DFT results

Crystal	Space group	Case	Method	Remark	Result	measured
GaB5N4As2	P3m1, trigonal	P = 8 GPa	rev-vdW-DF2	doubtful	DOS within ~0.4 eV of EF 0.110 states/eV per atom	-
ZrTiO4	C2/m	-0.5% biaxial strain in the (001) plane	DFT-PBEsol	doubtful	hole effective mass mh* harmonically averaged over directions 2.331 m_0	-
SnNbS2Se2	P-6m2, hexagonal	P = 1.5 GPa	PBE+D3(BJ)	-	volume per atom 20.5 Å³/atom	-
HfSi4C5	I-4, tetragonal	-	GFN1-xTB (tight binding)	-	elastic stiffness c33 261.0 GPa; elastic stiffness c44 115.8 GPa; νH 0.288; longitudinal wave velocity of the polycrystalline aggregate 7.842 km/s; isotropic aggregate VS 4.276 km/s; Debye characteristic temperature from elastic data 618.0 K	-
spinel CoFe2O4	-	-	PBE+U	-	heat of formation -1.63 eV per atom	formation enthalpy = -1088.7 kJ/mol, or -1.6119 eV/atom (cubic, 298 K)
Ta2NbC3	P-3m1, trigonal	-	PET-OMat-S (machine-learned potential)	-	lowest Γ-point phonon frequency excluding acoustic modes (imaginary reported as negative) 86.59 cm⁻¹	-
layered hexagonal AlN	P63/mmc, hexagonal	+1.5% biaxial strain parallel to (10-10), zero out-of-plane strain	DFT (r2SCAN)	-	calculated min. direct gap 3.777 eV	AlN (F-43m): smallest direct gap = 5.93 eV (film, spectroscopic ellipsometry)
MnNiTe2	R3m, rhombohedral	-	rev-vdW-DF2	-	DOS within ~0.2 eV of EF 0.474 states/eV per atom; average band velocity magnitude at EF 4.184 10⁵ m/s; degree of spin polarisation around EF 32.66 %; maximum local spin moment 3.244 Bohr magnetons	-
WTiO4	Imm2, orthorhombic	(001)-plane biaxial strain: +1.2%	DFT-PBEsol	-	DOS within ~0.2 eV of EF 0.293 states/eV per atom; strain-induced change in total energy 3.002 meV atom⁻¹; mean in-plane normal stress in the tension-positive convention 2.437 GPa	-
MgZn5O6	R3	-	MACE-MPA-0+D3(BJ) (machine-learned potential)	-	volume per atom 12.1 Å³/atom	-
HfV3O8	Cmmm	-	DFT-PBE	-	crystallographic density Dx 5.971 g/cm³; mean nearest-neighbour distance 1.944 Å; lattice parameter a 6.526 Å; unit-cell parameter b 6.601 Å; lattice parameter c 5.932 Å; mean distance between the vanadium site and the 6 closest atoms 1.943 Å	-
ideal β-cristobalite GeO2	Fd-3m	-	DFT-PBE	-	G_VRH 31.56 GPa; E_VRH 86.23 GPa; elastic stiffness c11 128.8 GPa; elastic stiffness c12 96.31 GPa; elastic stiffness c44 49.17 GPa	GeO2 (amorphous): shear modulus = 18 GPa; GeO2 (amorphous, glass): Young's modulus = 43.3 GPa